Simulation summary

Calculations on a film with its surfaces parallel to the (110) planes of ordered Hg0.5Mg0.5S (~11 Å slab cut parallel to {100} of the cubic parent structure, with Be occupying the outermost Hg sites) with PBEsol yield a mean nearest-neighbour distance of 2.427 Å, a thickness d from the bottommost to the topmost atom of 8.264 Å and a nearest-neighbour distance from a substitution site to the rest of the slab of 2.052 Å.
With r2SCAN, we obtain for PdPt(100) surface (space group P4/nmm, tetragonal) (t_film = 8.2 Å) (remark: doubtful: it includes the strain energy of another functional's geometry) a surface energy γ of 1.95 J/m².
With LDA, we obtain for ordered Cd0.2Zn0.8S(100) surface (space group I-4m2, tetragonal) (t_film = 7.8 Å) a conduction band minimum below the vacuum level of 4.03 eV.
Calculations on In2GaAs2Sb(010) surface (space group Imm2, orthorhombic) (t_film = 19.3 Å) with r2SCAN yield a surface energy γ of 0.59 J/m².
With MACE-MPA-0 (machine-learned potential), we obtain for In4AlGa3O12 (space group R3, rhombohedral) a polycrystalline shear modulus in the Voigt-Reuss-Hill approximation of 76.29 GPa, an E_Hill of 198.4 GPa, a max. Γ phonon freq. (computed cell) of 622.1 1/cm, a Poisson's ratio (Voigt–Reuss–Hill average) of 0.300, a longitudinal acoustic velocity (polycrystalline average) of 6.377 km s⁻¹ and a S-wave velocity of the polycrystalline material of 3.408 km s⁻¹.
Calculations on neutral Te on the Se site (TeSe) (next to 1 Mo and 2 W) in WMo3Se2Te6 (space group Pm, monoclinic) (24-atom host supercell) with HSE06 yield a calculated largest energy gap near the Fermi level of 1.182 eV and a calculated gap between the highest occupied and lowest unoccupied levels of 1.182 eV.
Calculations on β-AlGaO3 (space group C2/m, monoclinic) with HSE06@PBE yield a calculated band gap of 4.85 eV. When AlGaO3 (alloy, R-3c) is measured, the band gap is 6.45 eV (film, XPS energy-loss onset).
With LDA, we obtain for neutral interstitial F (F(i)) in HfTe2 (space group P-3m1, trigonal) (27-atom host supercell) a N(E) within ~0.4 eV of E_F of 0.297 states/eV per atom.
With RPBE+D3, we obtain for Al2PCl (space group Pmn2_1, orthorhombic) a calculated band gap of 0.73 eV.
With PBE, we obtain for PtCu(11-20) surface (space group P-6m2, hexagonal) (t_film = 6.8 Å) a mean nearest-neighbour distance of 2.569 Å, a slab thickness d between the centres of the outermost atoms of 5.240 Å and a min. internuclear distance of 2.521 Å.
Calculations on the (10-10) surface of HfN (space group P63/mmc) (10.8 Å film) with PBEsol yield a surface energy γ of 2.42 J/m².
Calculations on Hf3TaS3Se5 (space group Pm, monoclinic) with vdW-DF-cx (remark: doubtful) yield a N(E) within ~0.4 eV of E_F of 0.255 states/eV per atom.
Calculations on ZrCo6Si4Ge2 (space group P3m1) with WC (remark: doubtful: the average over energy may be far from the value at the Fermi level itself, and can even change the other way) yield a N(E) within ~0.4 eV of E_F of 0.669 states/eV per atom.
Calculations on α-Zr(10-10) surface (space group P6_3/mmc, hexagonal) (t_film = 8.3 Å) with PBEsol yield a mean nearest-neighbour distance of 3.007 Å, a slab thickness d between the centres of the outermost atoms of 5.108 Å and a min. internuclear distance of 3.007 Å.
Calculations on ordered In0.5Al0.5N(11-20) surface (space group R3m, rhombohedral) (t_film = 6.7 Å) with MACE-MPA-0 (machine-learned potential) yield a surface energy γ of 1.34 J/m².
With r2SCAN, we obtain for a substitutional As impurity at the C site (AsC) (site 5 of 7) in Si8C7Ge (space group Pm, monoclinic) (x_As = 14.3%) a N(E) within ~0.4 eV of E_F of 0.093 states/eV per atom.